DFT results

Compound; Space group; System; measured; Functional; Remark; Result
TaSnS4; P2/m; -; -; rev-vdW-DF2; -; formation energy -0.8 eV per atom
AsIn2P; P3m1, trigonal; (11-20) slab, 6.3 Å thick film; -; PBEsol; -; electron affinity 4.3 eV
indium gallium aluminum arsenide (In2GaAl2As5); Cm, monoclinic; (010) slab, 6.2 Å thick film; -; HSE06@PBE; -; ionization energy 5.5 eV
La2OS2; P21/c, monoclinic; -; -; MACE-MPA-0 (machine-learned potential); -; formation energy -2.8 eV per atom
rhombohedral SbI3; R-3; sheet, 3 layers; -; PET-OMat-S+D3(BJ) (machine-learned potential); -; cleavage energy 0.2 J/m²
C3Ge2Si; Cm, monoclinic; (010) slab, 9.6 Å thick film; -; RPBE; doubtful: it includes the strain energy of another functional's geometry; surface energy 0.9 J/m²
Mn-Co-Ni compound Mn2CoNi; P4/mmm, tetragonal; (110) slab, 8.1 Å thick film; -; PBEsol; -; work function 4.8 eV
Ge7Si; P3m1; neutral Si vacancy, 32-atom cell; -; r2SCAN; -; "net spin moment of the cell 0.000 μB; largest spin moment on one atom 0.000 μB"
Hg3S2Se; I-4m2, tetragonal; (100) slab, 4.2 Å thick film; -; PBEsol; -; "mean distance to the nearest neighbour 2.483 Å; distance between the film's outermost nuclei 3.493 Å; shortest distance between two atoms 2.451 Å"
Zr6FeTe2; P31m; Se substituting for Te, 1 in 6; -; PBEsol; -; substitution energy -0.6 eV
layered hexagonal aluminum nitride; -; -; AlN (F-43m): smallest direct gap 5.93 eV (film, spectroscopic ellipsometry); HSE06@PBE; -; theoretical smallest direct gap 4.469 eV
Hf2TiMoSi4; Pm; Sn substituting for Si (site 4 of 4), 1 in 16; -; PBE; -; substitution energy 2.2 eV
TbYAl8; Imm2; -; -; r2SCAN; doubtful; "density of states within about 0.4 eV of the Fermi level 0.523 states/eV per atom; spin polarisation near the Fermi level -47.92 %"
Ru-Al-Co compound RuAl2Co; Fm-3m, cubic; -; -; PBE; -; "density of states within about 0.2 eV of the Fermi level 0.509 states/eV per atom; mean Fermi velocity 4.720 10⁵ m/s"
CHf2N3Zr2; R-3m, rhombohedral; neutral N-site vacancy (V_N) (next to 6 Zr), 32-atom host supercell, chemical potentials taken from the elemental phases; -; r2SCAN; doubtful; formation energy 3.7 eV
vanadium tantalum molybdenum carbide (V2TaMoC4); C2/m, monoclinic; -; -; vdW-DF-cx; doubtful: it includes the strain energy of another functional's geometry; formation energy -0.5 eV per atom
Li-Pd-Sn compound LiPd2Sn; Fm-3m, cubic; -; -; AM05; -; density of states within about 0.4 eV of the Fermi level 0.405 states/eV per atom
MnNi3; -; (111) film, about 8 Å thick, with Co for the outermost Ni; -; PBEsol; -; magnetic moment 1.7 μB per atom
Nb2S7SeW2; Pm, monoclinic; -; -; optB88-vdW; -; volume 20 Å³ per atom
Sn2Pt2S3Se5; -; sheet; -; MS2; doubtful; electron affinity 4.4 eV
AsIn2Sb; Pmn21, orthorhombic; (100) slab, 4.5 Å thick film; -; PET-OMat-S (machine-learned potential); -; surface energy 0.3 J/m²
yttrium aluminum nitride (YAl2N3); P-3m1, trigonal; Ti substituting for Al (Ti_Al), substituted fraction x = 1/8; -; PET-OMat-S+D3(BJ) (machine-learned potential); -; substitution energy -0.9 eV
zinc hafnium oxide (Zn2HfO4); Fd-3m, cubic; Sc substituting for Hf (Sc_Hf), substituted fraction x = 1/4; -; PBE; -; "theoretical widest gap near the Fermi level 2.678 eV; theoretical gap between filled and empty levels 0.000 eV"
tungsten molybdenum selenide (WMoSe4); Cc, monoclinic; two-dimensional crystal, 2-layer slab; -; HSE06@PBE; doubtful; electron affinity 3.5 eV
Ga2SeTe; R3m, rhombohedral; Bi substituting for Se (Bi_Se), -1.2% biaxial strain in the (0001) plane (indexed on the ordered cell), 1 in 7; -; LDA; doubtful: it includes the strain energy of another functional's geometry; substitution energy 1.4 eV
collapsed tetragonal Ca122; -; -; -; SevenNet-0 (machine-learned potential); -; formation energy -0.6 eV per atom
hafnium trisulfide; P21/m, monoclinic; two-dimensional crystal, 1 monolayer; -; PBE+D3(BJ); -; ionization energy 5.9 eV
IrNiSi2; Pmn21; (100) surface, 5.2 Å film; -; PBE; -; density of states within about 0.2 eV of the Fermi level 0.444 states/eV per atom
cerussite (lead carbonate); -; (010) slab, 10.3 Å thick film; -; WC; -; surface energy 0.5 J/m²
MgCd3SnSiO8; R3m; -; -; PBEsol; -; volume 12 Å³ per atom
6H-CdI2; P3m1; sheet, 3 layers; -; PBEsol+D3(BJ); -; electron affinity 4.0 eV
Ge3Si2Sn; P3m1, trigonal; B substituting for Si (B_Si) (site 2 of 2), substituted fraction x = 1/8; -; LDA; -; density of states within about 0.4 eV of the Fermi level 0.096 states/eV per atom